Simulation summary

Zn6S5Te in R3 by HLE17 => calculated bandgap energy 2.70 eV
CrSn3 in I4/mmm by HSE => calculated bandgap energy 0.00 eV
CoPtNiGa in P4/nmm by HISS => calculated bandgap energy 0.00 eV
TaAg$_{2}$Al$_{2}$Ge in I4/mmm by HISS+SOC => calculated bandgap energy 0.00 eV
Al in Pm-3n by HSE => calculated bandgap energy 0.00 eV [lab value: Al (Fm-3m): band gap = 0 eV (a metal, no gap)]
Mg$_{3}$TaAu$_{4}$ in P4/mmm by r²SCAN => calculated bandgap energy 0.00 eV
rutile MgF$_{2}$ in P4$_{2}$/mnm, +2% biaxial strain in the (110) plane by QSGW => calculated bandgap energy 13.53 eV [lab value: unstrained MgF2 (P42/mnm): band gap = 12.2 eV]
NiFe3 in R-3m by LAK => calculated bandgap energy 0.00 eV
Pb$_{2}$SSe in P3m1 by GGA-PBEsol => calculated bandgap energy 1.07 eV [lab value: PbS0.5Se0.5 (alloy, Fm-3m): band gap = 0.33 eV (300 K)]
MnTe$_{2}$ in Cmce by v2-sregTM => calculated bandgap energy 0.00 eV
Fe$_{4}$C$_{3}$O in R-3m by r²SCAN => calculated bandgap energy 0.00 eV
CuAlTe2 in I-42d, -1.5% uniaxial strain along [001] by TASK => calculated bandgap energy 2.28 eV [lab value: unstrained CuAlTe2 (I-42d): band gap = 2.06 eV]
RuAl$_{2}$ in I4/mmm by SG4 => calculated bandgap energy 0.00 eV [lab value: RuAl2 (Fddd): band gap = 0.3 eV (polycrystal, 95% dense, Arrhenius fit of resistivity above 500 K)]
BaCuSb in P6$_{3}$/mmc, +1% biaxial strain in the (10-10) plane by HSE (remark: doubtful: so small a gap may close between the k-points) => calculated bandgap energy 0.07 eV
MgLi$_{2}$SiTe$_{4}$ in I-42m by HSE => calculated bandgap energy 2.29 eV
MgYCu$_{2}$ in P6$_{3}$/mmc, at 10 GPa by HSE => calculated bandgap energy 0.00 eV